With PBEsol, we obtain for YScInN$_{3}$ (space group Cm, #8) a directionally averaged hole effective mass (harmonic mean) of 0.447 m₀. Calculations on CSi5N8 (space group F-43m) with PET-OMAD-S (machine-learned potential) yield a bulk modulus K of 313 GPa. With rigid-ion Morse (force field), we obtain for Ca$_{2}$SnTiO$_{6}$ (space group P4/mmm, #123) (remark: without LO-TO splitting) an ω$_{max}$(Γ) of 836 1/cm. With PBE+D3(BJ), we obtain for WSSe (space group R3m, #160) (remark: without LO-TO splitting) an ω$_{max}$(Γ) of 414 1/cm. Experiment gives WSSe (P3m1) a highest zone-centre phonon of 422 cm⁻¹ (film, 1 layer, 10 K, Raman). Calculations on Ga$_{2}$AlAs$_{2}$Sb (space group Cm, #8) with PBE+D3 yield an electron band mass of 0.03 m₀. Calculations on NaMgF3 (space group Pm-3m) with PBEsol yield a one-third of the trace of the high-frequency dielectric tensor of 1.961, a n$_{avg}$ (long-wavelength limit, mean over directions) of 1.400 and a n$_{e}$ − n$_{o}$ of 0.000. Experimentally, NaMgF3 (neighborite, Pnma) has a refractive index of 1.364 (at 589 nm, mean index) and a size of the birefringence of 0.003 (at 589 nm). Calculations on ordered NbAs$_{0.25}$P$_{0.75}$ (space group Pmm2, #25) (+1% biaxial strain in the (001) plane) with PET-OMat-S (machine-learned potential) yield a volume of 17 A^3/atom. With r2SCAN, we obtain for ordered InSb$_{0.25}$P$_{0.75}$ (space group P$\bar{4}$3m, #215) (+3% biaxial strain in the (001) plane) (remark: doubtful: the gap is so narrow that the bands may be crossed or inverted) a computed minimum direct band gap of 0.054 eV. Calculations on TaAsCl (space group P$\bar{3}$m1, #164) with PBE yield a N(E) within ~0.4 eV of E$_{F}$ of 0.444 states/eV per atom. Calculations on Hg$_{3}$Zn$_{3}$S$_{5}$Se (space group P3m1, #156) (+1% biaxial strain in the (0001) plane) with WC yield a total energy per atom referenced to zero strain of 1.395 meV per atom and a mean biaxial stress (tension positive) of 0.925 GPa. With PBEsol, we obtain for Li$_{2}$VSe$_{2}$ (space group Fmm2, #42) (+1% biaxial strain in the (001) plane) a lattice parameter along the a axis of 8.228 Å, a b-axis length of 8.506 Å, a c-axis lattice parameter of 11.67 Å, a density of 3.624 g/cm³, an average nearest-neighbour interatomic distance of 2.517 Å and a shortest V nearest-neighbour distance of 2.486 Å. With HSE06@PBE, we obtain for ordered PbS$_{0.5}$Se$_{0.5}$ (space group R$\bar{3}$m, #166) (+0.5% biaxial strain in the (0001) plane) a computed band gap of 0.6 eV. Experimentally, unstrained PbS0.5Se0.5 (alloy, Fm-3m) has a band gap of 0.33 eV (300 K). With PBE+D3, we obtain for magnesium monosulfide (MgS) (space group P6$_{3}$mc, #186) (-1.2% biaxial strain in the (0001) plane) a computed band gap of 3.5 eV. With PBEsol, we obtain for Mg2STe (space group P4/mmm) (at 4 GPa) an electron band mass of 0.26 m₀. With HSE06@PBE, we obtain for TaNbO5 (space group Pmn21) (+1.5% biaxial strain in the (001) plane) a computed minimum direct band gap of 4.823 eV. Calculations on a sheet of NbWS4 (-1% uniaxial strain in its plane, at right angles to a shortest lattice vector) with PBE yield a N(E) within ~0.2 eV of E$_{F}$ of 0.459 states/eV per atom. With PBE, we obtain for ordered Sn$_{0.5}$Ge$_{0.5}$Sb$_{2}$Te$_{4}$ (space group P2/m, #10) a computed band gap of 0.0 eV. With PBEsol, we obtain for In$_{4}$GaAlSb$_{6}$ (space group Cm, #8) a formation energy from the elements of -0.1 eV atom⁻¹. With LDA, we obtain for BiIn3O6 (space group R3) (+2% biaxial strain in the (0001) plane, other dimensions held) an electron band mass of 0.85 m₀. Calculations on GaBSb$_{2}$ (space group C2/m, #12) with PBE yield a minimum optical phonon frequency ω$_{min}$ at the Γ point (imaginary modes negative) of 58.62 1/cm. Calculations on CaIn$_{2}$Si$_{2}$ (space group P4mm, #99) (+1.5% uniaxial strain along [001]) with PBEsol yield a lattice parameter along the a axis of 4.337 Å, a c-axis lattice parameter of 7.261 Å, a density of 3.962 g/cm³, an average nearest-neighbour interatomic distance of 2.786 Å, a shortest Si nearest-neighbour distance of 2.691 Å and a largest Si–ligand distance in the first coordination shell of 3.171 Å. Calculations on rutile-type tungsten(IV) oxide (+1.6% biaxial strain in the (001) plane) with SCAN yield a volume of 11 A^3/atom. In the lab, unstrained WO2 (P21/c) shows a volume of 11.09 Å³/atom (diffraction). With r2SCAN, we obtain for Mg$_{3}$FeSi$_{2}$O$_{8}$ (space group Pmc2$_{1}$, #26) (+0.75% uniaxial strain along [010]) a largest Mg–ligand distance in the first coordination shell of 2.207 Å and a strain averaged over the two transverse directions of -0.198 %. Calculations on K$_{2}$CuBiCl$_{6}$ (space group Fm$\bar{3}$m, #225) with PBEsol yield a formation energy from the elements of -1.3 eV atom⁻¹. With rev-vdW-DF2, we obtain for ordered Sn$_{0.25}$Ge$_{0.75}$Se$_{0.75}$Te$_{0.25}$ (space group Pm, #6) (-1.5% biaxial strain in the (001) plane) a largest Se–ligand distance in the first coordination shell of 2.870 Å and a relative change in the (001) interplanar spacing of 0.781 %. Calculations on ordered In$_{0.5}$Ga$_{0.25}$Al$_{0.25}$P (space group P1, #1) (P1 order with 58% unlike pairs) with HSE06 yield a computed band gap of 2.1 eV. In experiments on In0.5Ga0.25Al0.25P (alloy, F-43m), the band gap is 2.25 eV (disordered alloy, at direct-indirect crossover composition). Calculations on elpasolite K$_{2}$NaFeF$_{6}$ (on the lattice of Rb2NaFeF6) with PBE yield an average nearest-neighbour interatomic distance of 2.226 Å and a ⟨d$_{NN}$⟩ (K site, 12-fold coordination) of 3.051 Å. With LDA, we obtain for ordered Ti$_{0.5}$Zr$_{0.5}$Se$_{2}$ (space group P$\bar{3}$m1, #164) a volume of 21 A^3/atom. When Ti0.5Zr0.5Se2 (P2/m) is measured, the volume is 23.13 Å³/atom (diffraction). Calculations on cubic perovskite barium metatitanate (+0.5% uniaxial strain along [110]) with vdW-DF-cx yield a volume of 13 A^3/atom. Measurements on unstrained BaTiO3 (Pm-3m) find a volume of 12.87 Å³/atom (diffraction). With optB88-vdW, we obtain for ZrTa$_{3}$Si$_{4}$ (space group Pmm2, #25) (remark: doubtful: it includes the strain energy of another functional's geometry) a formation energy from the elements of -0.2 eV atom⁻¹. With PBEsol, we obtain for Hf$_{6}$CN$_{3}$ (space group Pm, #6) (-1.5% biaxial strain in the (100) plane) a volume of 13 A^3/atom. With SCAN, we obtain for TiRuIr2Si8 (space group P2/m) (at 4 GPa) a N(E) within ~0.4 eV of E$_{F}$ of 0.335 states/eV per atom.